When 1T-PtS2 (space group P-3m1) (-3% biaxial strain in the (10-10) plane) is calculated with DFT-LDA, the lowest zone-center optical phonon frequency (negative if imaginary) is 290.3 cm-1.
We ran HSE06 hybrid DFT on chalcopyrite copper aluminum disulfide (-1.5% biaxial strain in the (110) plane) and found that its lattice parameter along the a axis is 5.334 Å, its unit-cell edge length c is 10.32 Å, its mass density is 3.501 g/cm^3, its mean NN distance is 2.264 Å, its shortest center-to-vertex distance in the Al coordination polyhedron is 2.247 Å and its maximum first-shell bond length around aluminum is 2.256 Å. In the lab, unstrained CuAlS2 (chalcopyrite, I-42d) shows a = 5.323, c = 10.44 Å (298 K) and a density of 3.47 g/cm³.
When AuGaHf (space group F-43m) is calculated with DFT-LDA, the elastic constant C44 is 77.30 GPa, the νH is 0.325, the longitudinal wave velocity of the polycrystalline aggregate is 4.231 km/s, the shear sound speed (polycrystalline) is 2.155 km/s and the elastic Debye temperature θD is 267.7 K.
When C4Nb2SiTi (space group P3m1) (+3% shear strain between [1-100] and [0001]) is calculated with LDA+SOC, the average DOS within approximately ±0.2 eV of the Fermi level is 0.481 states/eV per atom.
We ran DFT-LDA on L12 Fe3Ge (-1% uniaxial strain along [111]) and found that its net magnetization is 1.55 μB/atom. Measurements on unstrained Fe3Ge (cubic, Pm-3m) find a saturation moment per atom of 1.65 μB.
When AlLiO6Sn2 (space group R3) is calculated with rigid-ion Morse (force field), the Hill-averaged shear modulus GH is 100.6 GPa, the Hill Young's modulus EH is 250.6 GPa, the elastic constant C11 is 313.1 GPa, the elastic constant C12 is 106.1 GPa, the elastic constant C13 is 89.81 GPa and the elastic constant C33 is 284.0 GPa.
We ran r2SCAN+SOC on rock-salt HfN (space group Fm-3m) (+1.6% uniaxial strain along [111]) and found that its average DOS within approximately ±0.2 eV of the Fermi level is 0.292 states/eV per atom, its average vF is 10.95 10⁵ m/s, its orientationally averaged unscreened plasma frequency is 9.115 eV, its basal-plane Drude plasma energy ħω_p is 9.117 eV, its ωp ∥ c is 9.111 eV and its direction-averaged ρλ is 6.827 10⁻¹⁶ Ω m². In experiments on HfN (Fm-3m), the plasma energy is 8.01 eV (film, 295 K, Drude-Lorentz fit to published optical spectra).
When Ag2AlGaSe4 (space group I-42m) is calculated with GGA-PBEsol, the theoretical bandgap is 0.20 eV.
When Cu2GaInS2Se2 (space group Fmm2) is calculated with HSE06 hybrid DFT, the electron effective mass is 0.13 m_0.
When Ti2W (space group I4/mmm) is calculated with HSE06 hybrid DFT, the average DOS within approximately ±0.2 eV of the Fermi level is 1.078 states/eV per atom and the average vF is 4.003 10⁵ m/s.
When FeGa5Hf (space group P4/mmm) is calculated with TM, the average DOS within approximately ±0.2 eV of the Fermi level is 0.359 states/eV per atom.
We ran LDA+U on Cd2ClI5Mn (space group Cm) and found that its theoretical bandgap is 1.93 eV.
When HfZr2 (space group I4/mmm) is calculated with optB86b-vdW, the theoretical bandgap is 0.00 eV. When HfZr2 (phase not stated) is measured, the band gap is 0 eV (a metal, no gap).
When CrTi2 (space group Cmcm) (-1.5% biaxial strain in the (001) plane) is calculated with GGA-PBEsol, the V/N is 14.4 Å³ per atom.
When Sc2SeTe (space group R-3m) is calculated with GGA-PBEsol (remark: without LO-TO splitting), the highest phonon wavenumber at q = 0 (without LO–TO splitting) is 257 cm-1.
When ZnCu7 (space group Fm-3m) is calculated with MS2, the average DOS within approximately ±0.2 eV of the Fermi level is 0.310 states/eV per atom.
We ran HSE06 hybrid DFT on O16Sc7Sr4Y (space group Pm) (at 8 GPa) and found that its theoretical bandgap is 5.18 eV.
When As4CdIn2Pb (space group I-42m) is calculated with GGA-PBEsol, the V/N is 28.8 Å³ per atom.
We ran HSE06 hybrid DFT on Al2W (space group Cmcm) (at 6 GPa) and found that its V/N is 14.5 Å³ per atom.
When GeLi2S2Se2Sr (space group C2) (-1% biaxial strain in the (001) plane) is calculated with PET-OMat-S+D3(BJ) (machine-learned potential), the V/N is 21.6 Å³ per atom.
When CuPt-type GaInP2 (+3% biaxial strain in the (10-10) plane) is calculated with PET-OMat-S+D3(BJ) (machine-learned potential), the total energy per atom referenced to zero strain is 17.50 meV atom⁻¹ and the average of the two in-plane principal stresses (tension taken as positive) is 3.986 GPa.
When Ag2GaInSe4 (space group I-4) is calculated with PBE0, the theoretical bandgap is 1.81 eV. As measured, AgGa0.5In0.5Se2 (alloy, I-42d) has a band gap of 1.4 eV (optical transmission edge).
We ran r2SCAN meta-GGA on Au2Cu3 (space group I4/mmm) and found that its lattice parameter along the a axis is 3.078 Å, its unit-cell edge length c is 14.68 Å, its mass density is 13.96 g/cm^3, its mean NN distance is 2.595 Å, its shortest center-to-vertex distance in the Cu coordination polyhedron is 2.499 Å and its maximum first-shell bond length around copper is 3.078 Å.
When CaF6NaRb2 (space group Fm-3m) is calculated with PET-OMAD-S (machine-learned potential), the V/N is 17.5 Å³ per atom.
When W4CuAl5 (space group P4/mmm) is calculated with PET-OMat-S (machine-learned potential), the lowest zone-center optical phonon frequency (negative if imaginary) is 48.65 cm-1.
We ran HSE06 hybrid DFT on wurtzite GeSi (space group P63mc) (at 1 GPa) and found that its theoretical Eg (direct) is 1.107 eV.
We ran SG4 on GeSc2Te (space group P63/mmc) and found that its ΔEf is -1.09 eV per atom.
When AlIn3Zn2Zr6 (space group I4mm) is calculated with PET-OMAD-S (machine-learned potential), the lowest zone-center optical phonon frequency (negative if imaginary) is 78.05 cm-1.
We ran PET-OMat-S (machine-learned potential) on Cu2RuW (space group Amm2) and found that its V/N is 13.5 Å³ per atom.
We ran r2SCAN meta-GGA on Mo5Nb4Ta2W (space group I4/mmm) and found that its V/N is 16.7 Å³ per atom.
We ran DFT-LDA on germanium (space group Ia-3) and found that its theoretical bandgap is 0.00 eV.
When AgCOP (space group P21/m) is calculated with DFT-LDA, the V/N is 17.8 Å³ per atom.